Simulation summary

Formula	Space group	System	measured	Functional	Result
hcp copper	-	-1.6% biaxial strain in the (0001) plane	unstrained Cu (cubic, Fm-3m): density = 8.96 g/cm³ (298 K)	PBEsol	lattice constant a 2.484 Å; lattice constant c 4.167 Å; density 9.480 g/cm³; mean distance to the nearest neighbour 2.484 Å; shortest distance from Cu to its first shell of neighbours 2.484 Å; longest distance from Cu to its first shell of neighbours 2.529 Å
iridium platinum germanide (IrPtGe₂)	No. 26	-	-	PBE	lattice constant a 3.719 Å; lattice constant b 6.268 Å; lattice constant c 5.600 Å; density 13.55 g/cm³; mean distance to the nearest neighbour 2.490 Å
europium osmium boride (Eu₂Os₃B₅)	No. 5	-	b = 4.071, c = 8.001 Å (diffraction, on the paper's own axes)	PBE+U	lattice constant a 10.82 Å; lattice constant b 4.086 Å; lattice constant c 8.036 Å; β of the conventional cell 124.5 °
LiAg3	I4/mmm	-	-	PBEsol	lattice constant a 3.993 Å; lattice constant c 8.050 Å; density 8.554 g/cm³; mean distance to the nearest neighbour 2.823 Å; shortest distance from Ag to its first shell of neighbours 2.823 Å; longest distance from Ag to its first shell of neighbours 2.835 Å
beryllium zinc oxide (Be₃ZnO₄)	No. 38	-	-	PBEsol	lattice constant a 2.779 Å; lattice constant b 6.719 Å; lattice constant c 7.193 Å; density 3.867 g/cm³; mean distance to the nearest neighbour 1.659 Å; shortest distance from O to its first shell of neighbours 1.587 Å
vanadium platinum telluride (VPtTe₄)	No. 10	at 4 GPa	-	PBEsol	lattice constant a 5.483 Å; lattice constant b 3.760 Å; lattice constant c 6.754 Å; density 9.023 g/cm³; mean distance to the nearest neighbour 2.656 Å; shortest distance from Pt to its first shell of neighbours 2.645 Å
ordered Ta₀.₂Nb₀.₈N	No. 187	-	-	PBEsol	lattice constant a 2.932 Å; lattice constant c 14.30 Å; density 9.711 g/cm³; mean distance to the nearest neighbour 2.214 Å
Ag2Hg	P6/mmm	-	-	PBE	lattice constant a 4.843 Å; lattice constant c 2.902 Å; density 11.73 g/cm³; mean distance to the nearest neighbour 2.831 Å; shortest distance from Hg to another atom 2.902 Å
Sn2GeSi2	Imm2	+2.4% uniaxial strain along [100]	-	r²SCAN	lattice constant a 4.251 Å; lattice constant b 4.201 Å; lattice constant c 29.66 Å; density 4.593 g/cm³; mean distance to the nearest neighbour 2.527 Å; shortest distance from Sn to its first shell of neighbours 2.588 Å
scandium gallium aluminum nitride (Sc₃Ga₂AlN₆)	No. 8	at 8 GPa	-	r²SCAN	lattice constant a 11.14 Å; lattice constant b 3.336 Å; lattice constant c 7.612 Å; density 4.545 g/cm³; mean distance to the nearest neighbour 1.946 Å; shortest distance from N to its first shell of neighbours 1.827 Å
hafnium vanadium oxide (HfV₃O₈)	No. 47	+1.5% biaxial strain in the (001) plane	-	PBEsol	lattice constant a 3.002 Å; lattice constant b 6.628 Å; lattice constant c 6.504 Å; density 5.893 g/cm³; mean distance to the nearest neighbour 1.954 Å; shortest distance from V to its first shell of neighbours 1.915 Å
Hg₂SbI	No. 187	at 0.5 GPa	-	PBEsol	lattice constant a 4.126 Å; lattice constant c 7.799 Å; density 9.386 g/cm³; mean distance to the nearest neighbour 3.023 Å; mean distance from the Hg site to its 7 nearest neighbours 3.146 Å